Computed values

LuAlF6 [P4_2/mcm] was studied in r2SCAN, where its cell volume per atom equals 11 Å3/atom.

Within r2SCAN, CsScS2 [P6_3/mmc] is found to have an ε_∞ of 5.37.

MgCuAl2 [Cmcm] (compare: elements) was studied in PBEsol, where its PBEsol equilibrium volume equals 16.17 Å3/atom and its formation energy calculated with the PBEsol functional equals -0.183 eV/atom. As measured, it has a volume of 16.55 Å³/atom (diffraction) and a formation enthalpy of -63.3 kJ/mol.

Within r2SCAN, RbGeICl2 [Cm] is found to have an ε_∞ of 5.08.

Within r2SCAN, Ca2Pd2Hg [Immm] is found to have a mean absorption cross section per unit volume of a small sphere in water at wavelengths from 700 to 1350 nm of 8.8 μm² per μm³ and a mean absorption cross section per unit volume of a small sphere in water at wavelengths from 400 to 700 nm of 27.6 μm² per μm³.

Within r2SCAN+rVV10, Ca2H2(CN2) [P-3m1] (remark: without LO-TO splitting) is found to have a highest phonon wavenumber at q = 0 (without LO–TO splitting) of 2133 cm^-1.

VSbO4 [Pmn21] was studied in r2SCAN, where its density equals 3.93 g/cc and its atomisation energy per atom equals 5.15 eV/atom. Experiment gives VSbO4 (P42/mnm) a density of 5980 kg/m³.

KBa2Cu3P3 [P-6m2] was studied in r2SCAN+rVV10, where its photon-energy span of the optically clear window above the lowest-lying plasmon mode equals 0.00 eV, its width of the hyperbolic energy window equals 0.36 eV, its C* value in CIELAB colour space equals 7, its lightness index L* equals 58, its a* (redness/greenness) equals 7 and its CIE b* equals 3.

Within a learned potential, on a structure that the potential relaxed and DFT didn't, Na2Ge2O5 [P4/nmm] is found to have a MLIP-relaxed volume (no DFT relaxation) of 11.89 Å3/atom, a MLFF formation energy E_form of the MLFF-optimised structure without DFT re-optimisation of -2.018 eV/atom and a ΔE_MLIP vs. competing phases (MLIP-relaxed, not DFT-relaxed) of 45 meV per atom.

Within r2SCAN+rVV10, Cu3Te2Se [Pmm2] is found to have a cell volume per atom of 21 Å3/atom.

Mo2P3 [P-6m2] was studied in r2SCAN, where its cell volume per atom equals 16 Å3/atom.

Au2HgAs2 [Cmcm] was studied in r2SCAN+rVV10, where its magnetic moment equals 0.0 μB/atom.

Within HSE06, Sr2HgWO6 [Fm-3m] is found to have a magnetic moment of 0.0 μB/atom.

Within r2SCAN+rVV10, Pd2SnWS4 [I-42m] is found to have a magnetic moment of 0.0 μB/atom.

Within r2SCAN+rVV10, Cd2ZnTeO6 [P-1] is found to have a highest hole effective mass in any crystal direction of 30.07 m_0, an energy separation to the next band at the valence band maximum of 0.42 eV, a minimum interband spacing to the next-higher band over near-edge electron states of 3.01 eV, a minimum energy spacing between the highest and second-highest valence bands near the band edge of 0.14 eV, an abs(E_c↑ − E_c↓) of 0.00 eV and a splitting between the spin-up and spin-down valence band maxima of 0.00 eV.

InBr [Cmcm] was studied in an independent-particle absorption spectrum (r2SCAN+rVV10, shifted to HSE06's gap), where its birefringence (λ = 589 nm) equals 0.522, its 589 nm refractive index equals 3.14 and its computed energy of the absorption threshold above the fundamental gap equals 0.50 eV.

MnCl3 [P3_1] was studied in r2SCAN+rVV10, averaged at 300 K, where its direction-averaged hole mass equals 1.81 m_0.

K2Ga6Ge [P6/m] was studied in PBE, where its magnetic moment equals 0.0 μB/atom.

Within r2SCAN+rVV10, K2AgAuTe2 [P2/m] (remark: without LO-TO splitting) is found to have a highest phonon wavenumber at q = 0 (without LO–TO splitting) of 217 cm^-1.

Cs3CaF5 [Immm] was studied in r2SCAN, of the electrons alone, at long wavelengths, where its optical refractive index equals 1.493 and its n_max − n_min equals 0.007.

KH2BrCl2 [Imm2] was studied in r2SCAN+rVV10, where its E_f equals -1.1 eV/atom.

Within r2SCAN, BaAg2GeS4 [I-42m] is found to have a density of 4.85 g/cc, an energy relative to the most stable decomposition products of -33 meV per atom and an atomisation energy per atom of 3.85 eV/atom. Measurements on it find a density of 4.93 g/cm³ (tetragonal, calculated from X-ray cell).

Within r2SCAN+rVV10, CdZnP2S6 [C2] is found to have an E_f of -0.5 eV/atom.

Within phonons alone in r2SCAN, at 300 K, Ba4TlSn3 [Pmm2] is found to have an electron λ_mfp (300 K, r2SCAN) of 9.9 nm.